Simulation summary

[DFT-LDA] tetragonal PdNi2Si3 [P4mm, tetragonal], -2% uniaxial deformation along [100]: density of states within about 0.4 eV of the Fermi level = 0.274 states/eV per atom, energy relative to the unstrained cell = 0.435 meV/atom, uniaxial stress, positive in tension = -0.513 GPa
[DFT (PBE)] trigonal Zr2Nb4C3N3 [P3m1, trigonal], +2.4% biaxial strain in (10-10), no Poisson relaxation: mean distance to the nearest neighbour = 2.242 Å, shortest distance from Zr to its first shell of neighbours = 2.258 Å, longest distance from Zr to its first shell of neighbours = 2.412 Å
[DFT (PBEsol)] calcite-type AlBO3 [R-3c], +3% biaxial strain in the (0001) plane, other dimensions held: mean distance to the nearest neighbour = 1.515 Å, shortest distance from Al to its first shell of neighbours = 1.975 Å, longest distance from Al to its first shell of neighbours = 1.975 Å
[DFT (r2SCAN)] rhombohedral CdTiO3 [R3c, rhombohedral] (remark: doubtful: it includes the strain energy of another functional's geometry): energy relative to the Imma structure = -7.40 meV/atom
[DFT (PBE)] orthorhombic Fe3Co [Cmmm, orthorhombic], -1.5% uniaxial deformation along [010]: density of states within about 0.2 eV of the Fermi level = 0.730 states/eV per atom, mean Fermi velocity = 3.571 10⁵ m/s, spin polarisation near the Fermi level = -14.75 %, largest spin moment on one atom = 2.497 μB, energy relative to the unstrained cell = 2.033 meV/atom, uniaxial stress, positive in tension = -3.530 GPa
[DFT (PBE)] Cs2Ni2Cl3I3 [Cm]: largest spin moment on one atom = 1.364 μB
[PBE+D3(BJ)] trigonal ZnGeN2 [P3m1, trigonal], biaxial ε∥ = +1.5%, (0001) plane: energy relative to the unstrained cell = 5.296 meV/atom, mean in-plane stress, positive in tension = 4.686 GPa
[PBE+U] SrNi3O4 [R-3c]: volume = 12.2 Å³/atom
[DFT (r2SCAN)] orthorhombic Ga2TeSe [Fmmm, orthorhombic]: calculated band gap = 0.23 eV; vs measured: GaTe0.5Se0.5 (alloy, monoclinic, C2/m): band gap 1.8 eV (nanostructure, photoluminescence)
[SCAN] orthorhombic MoW5 [Cmmm, orthorhombic]: density of states within about 0.2 eV of the Fermi level = 0.438 states/eV per atom
[DFT (r2SCAN)] AgCu2Sb [F-43m], at 4 GPa: volume = 16.0 Å³/atom
[DFT (PBEsol)] tetragonal RbN2 [I4/mmm, tetragonal]: lowest optical phonon at the zone centre (negative if imaginary) = 166.4 cm⁻¹
[MACE-MPA-0 (machine-learned potential)] tetragonal SnSrTi2O6 [P4/mmm, tetragonal]: bulk modulus = 179 GPa
[MACE-MPA-0+D3(BJ) (machine-learned potential)] monoclinic KNaH2S2 [Pm, monoclinic] (remark: doubtful: it relaxed to a cell whose proportions differ from the given one's by over 8%): energy of formation = -0.84 eV/atom
[DFT-LDA] orthorhombic Ni2GaBi [Pmc21, orthorhombic], +1.2% uniaxial deformation along [001]: density of states within about 0.2 eV of the Fermi level = 0.351 states/eV per atom, energy relative to the unstrained cell = 0.342 meV/atom, uniaxial stress, positive in tension = 0.491 GPa
[DFT (PBEsol)] K2SnBr6 [P21/c] (remark: doubtful: it includes the strain energy of another functional's geometry): energy relative to the Fm-3m structure = -10.13 meV/atom